DFT results

1. Ga6P2AsSb3 [P3m1], biaxial ε_∥ = +1%, (0001) plane: HSE06 calculated band gap 0.26 eV
2. AgGe2Te3 [C2/m], C2/m configuration: PBEsol volume 24.5 Å³/atom
3. Cu4NpO5 [I4/m]: PBEsol density 9.056 g/cm³, mean distance to the nearest neighbour 2.062 Å, lattice constant a 6.753 Å, lattice constant c 4.594 Å, mean distance from the Cu site to its 6 nearest neighbours 2.204 Å
4. NbRhCoCu [F-43m]: PBEsol+DMFT largest lasting moment of a d shell in the paramagnet 0.152 μB, largest instantaneous moment of a d shell 1.714 μB, mass enhancement of the quasiparticles 1.306
5. LiSb3O4Br2 [Amm2], biaxial ε_∥ = -1%, (100) plane: PBEsol mean electron mass 0.56 m_e
6. Ca4Mn4P4CN3 [I4mm]: PBEsol net moment 0.28 μB/atom
7. Nb5Pb [Cmmm], biaxial ε_∥ = +1%, (010) plane: HSE06 density of states within about 0.2 eV of the Fermi level 0.636 states/eV per atom, energy relative to the unstrained cell 2.999 meV/atom, mean in-plane stress, positive in tension 2.422 GPa
8. chromium titanium aluminum carbide (TiCr2AlC2) [P63/mmc]: PBEsol+DMFT largest lasting moment of a d shell in the paramagnet 0.795 μB, largest instantaneous moment of a d shell 2.077 μB, mass enhancement of the quasiparticles 1.785
9. ZrSiC2 [P63mc]: PBEsol volume 13.2 Å³/atom
10. TiAuGa [P-6m2]: PBEsol bulk modulus 147 GPa
11. Pt5ZnSi [P4/mmm]: SG4 (remark: doubtful) density of states within about 0.2 eV of the Fermi level 0.644 states/eV per atom
12. MgY2Zn2Cd2 [P-1], ordering with P-1 symmetry, 29% of pairs unlike: r²SCAN volume 22.1 Å³/atom
13. Sc3Ga2Al3P8 [Cmm2], biaxial ε_∥ = -1.6%, (001) plane: r²SCAN volume 22.1 Å³/atom
14. Li7Cu [Fmmm]: HSE12 density of states within about 0.2 eV of the Fermi level 0.353 states/eV per atom
15. In3Ga4BP8 [P3m1]: PET-OMAD-S (machine-learned potential) elastic constant C44 32.88 GPa, Poisson's ratio (Hill average) 0.292, Vickers hardness (empirical estimate) 5.543 GPa, longitudinal speed of sound in a polycrystal 5.348 km/s, transverse speed of sound in a polycrystal 2.897 km/s, elastic Debye temperature 349.3 K
16. Cu2Bi2ZrO4Se2 [I4/mmm]: rev-vdW-DF2 calculated band gap 0.38 eV
17. BaCeCo2O6 [P4/mmm]: PBEsol energy of formation -2.09 eV/atom
18. W2V2CN3 [Cmmm]: PET-OMat-S (machine-learned potential) energy of formation -0.39 eV/atom
19. KRbU2O6 [Fm-3m], +3% axial strain along [111] at fixed cross-section: PBEsol largest spin moment on one atom 1.060 μB, median energy of the optical transitions 6.234 eV, energy relative to the unstrained cell 8.495 meV/atom, uniaxial stress, positive in tension 5.992 GPa
20. tin monosulfide (SnS) [Pm-3m]: optPBE-vdW volume 23.1 Å³/atom; vs expt.: SnS (Pnma): volume = 24.19 Å³/atom (diffraction)
21. TaWCo3Ni3 [Amm2]: EAM (force field) volume 12.1 Å³/atom
22. CaCu3PdZn2 [Fmm2], -0.8% biaxial strain in the (001) plane: PBEsol (remark: doubtful) density of states within about 0.2 eV of the Fermi level 0.349 states/eV per atom
23. Hf3Ta2RuN6 [P3m1]: TM density of states within about 0.4 eV of the Fermi level 0.317 states/eV per atom
24. W3Ge [Pm-3n]: r²SCAN bulk modulus 284 GPa